DFT results

## Li₃NiCr₂O₆ (space group P1̄)
r2SCAN+U results
volume: 8.6 Å³ per atom

## Bi₂Cl (space group Pnma)
HSEsol results
volume: 33.8 Å³ per atom

## LiCuF6 (space group Fm-3m), no spin
DFT-r2SCAN results
volume: 13.3 Å³ per atom

## KIrP2 (space group I-42d)
DFT-r2SCAN results
volume: 25.8 Å³ per atom

## LiYbAlF₆ (space group P3̄1c)
DFT-r2SCAN results
volume: 11.9 Å³ per atom

## NaCuHf₂Se₅ (space group Cmcm)
DFT-PBE results
volume: 24.4 Å³ per atom
experiment: volume = 23.10 Å³/atom (diffraction)

## TlBeCl₄ (space group P3̄)
rev-vdW-DF2 results
volume: 23.8 Å³ per atom

## PaMo6S8 (space group R-3)
DFT-r2SCAN results
volume: 18.1 Å³ per atom

## Fr₃NiCl₅ (space group C2/m)
r2SCAN+U results
volume: 36.0 Å³ per atom

## K₆Mg₅(CO₃)₈ (space group R3̄)
r2SCAN+rVV10 results
volume: 11.2 Å³ per atom

## Ca₃Fe₂O₅Cl₂ (space group Cmme)
r2SCAN+U results
volume: 14.5 Å³ per atom

## lanthanum cobalt manganese oxide (space group R3̄)
r2SCAN+U results
volume: 11.8 Å³ per atom

## Mn₂Fe₅O₁₂ (space group R3̄)
r2SCAN+U results
volume: 9.9 Å³ per atom

## Li₃Sc₂As₃ (space group R3̄m)
DFT-r2SCAN results
volume: 17.0 Å³ per atom

## InAl₂Cl₅F₂ (space group C2/m)
r2SCAN+rVV10 results
volume: 19.9 Å³ per atom

## YAlGe (space group Cmcm)
DFT-PBE results
volume: 20.5 Å³ per atom
experiment: volume = 20.31 Å³/atom (diffraction)